Computed values

hybrid DFT (HSE06) gives InAlPSb (P-4m2) (on the lattice of GaAlPSb) a theoretical band gap of 0.86 eV.
rVV10 gives hexagonal FeCo₃ (P6̄m2, no. 187) a volume of 11.2 Å³ per atom.
WC predicts that hexagonal Pt₂Si₃ (P6₃/mmc, no. 194) has a density of states within about 0.2 eV of the Fermi level of 0.297 states/eV per atom.
DFT (LDA) gives cubic Kr (Fm3̄m, no. 225) (at a pressure of 4 GPa) a bulk modulus of 29 GPa. As measured, Kr (solid, Fm-3m) at ambient pressure has a bulk modulus of 3.34 GPa (4 K, piston-cylinder compression).
DFT (r2SCAN) gives tetragonal Rb₅RhSO₂ (P4/mmm, no. 123) a volume of 31.6 Å³ per atom.
HSE12 predicts that WCo4Rh4 (Cm) (+2% biaxial strain in the (100) plane) has a theoretical band gap of 0.00 eV.
DFT (r2SCAN) gives triclinic Zr₂VCo₂Cu (P1, no. 1) a density of 7.914 g/cm³, a mean distance to the nearest neighbour of 2.535 Å, a lattice constant a of 4.944 Å, a lattice constant b of 5.068 Å and a lattice constant c of 6.963 Å.
DFT (PBEsol) predicts that rhombohedral Ru₃Co₂Si₅ (R3̄m, no. 166) has a theoretical band gap of 0.00 eV.
DFT (PBEsol) gives trigonal Rb₂AgCrI₆ (P3̄m1, no. 164) an energy of formation of -0.95 eV per atom.
DFT (LDA) gives monoclinic C₆H₃Cl₃ (C2/c, no. 15) (at a pressure of 1 GPa) a hole mass (harmonic mean over directions) of 1.727 m_e.
DFT (PBEsol) predicts that rhombohedral MgZn₄S₂Se₃ (R3m, no. 160) has a hole mass (harmonic mean over directions) of 0.319 m_e.
hybrid DFT (HSE06) predicts that tetragonal Ta₄PdCu (P4/mmm, no. 123) (remark: doubtful: it includes the strain energy of another functional's geometry) has an energy of formation of -0.08 eV per atom.
DFT (PBEsol) predicts that rhombohedral IrCo₄Al₂ (R3m, no. 160) has a density of states within about 0.2 eV of the Fermi level of 0.977 states/eV per atom, a spin polarisation near the Fermi level of -38.79 % and a largest spin moment on one atom of 1.624 μB.
rev-vdW-DF2 predicts that hexagonal MoTaS₂Te₂ (P6̄m2, no. 187) has a density of states within about 0.2 eV of the Fermi level of 0.699 states/eV per atom.
DFT (PBEsol) gives triclinic CsB₃S₅ (P1, no. 1) an energy of formation of -0.67 eV per atom.
optPBE-vdW gives monoclinic CaOF (C2/m, no. 12) (remark: doubtful) a hole mass (harmonic mean over directions) of 7.863 m_e.
DFT (PBEsol) predicts that monoclinic CrMoIr₂ (P2/m, no. 10) (remark: doubtful) has an extinction coefficient at 589 nm of 4.411 and an extinction coefficient at 193 nm of 2.837.
rSCAN gives rhombohedral ZnGeN₂ (R3̄m, no. 166) (remark: doubtful: it includes the strain energy of another functional's geometry) an energy of formation of 0.70 eV per atom.
evGW@r2SCAN gives triclinic C₁₄H₁₆Ag₂N₆O₈ (P1̄, no. 2) (at a pressure of 4 GPa) a theoretical smallest direct gap of 5.554 eV.
CHGNet 0.3.0 (machine-learned potential) gives rock-salt ZrN (Fm3̄m, no. 225) a bulk modulus of 220 GPa. Experiment gives ZrN (Fm-3m) a bulk modulus of 216 GPa (single crystal, from measured single-crystal elastic constants).
MACE-MPA-0 (machine-learned potential) predicts that tetragonal Ta₂NbMo₃ (I4/mmm, no. 139) (biaxially strained by -1.5% in the (001) plane) has an energy relative to the unstrained cell of 12.99 meV/atom and a mean in-plane stress, positive in tension of -8.323 GPa.
DFT (r2SCAN) gives tetragonal Fe₅Co₄Ni (P4/mmm, no. 123) (remark: doubtful: it includes the strain energy of another functional's geometry) an energy of formation of -0.16 eV per atom.
DFT (PBEsol) gives orthorhombic Ti₅In₃ (Cmmm, no. 65) an energy of formation of -0.16 eV per atom.
DFT (PBEsol) predicts that HfVCoSi2 (I-4m2) has a net moment of 0.47 μB per atom.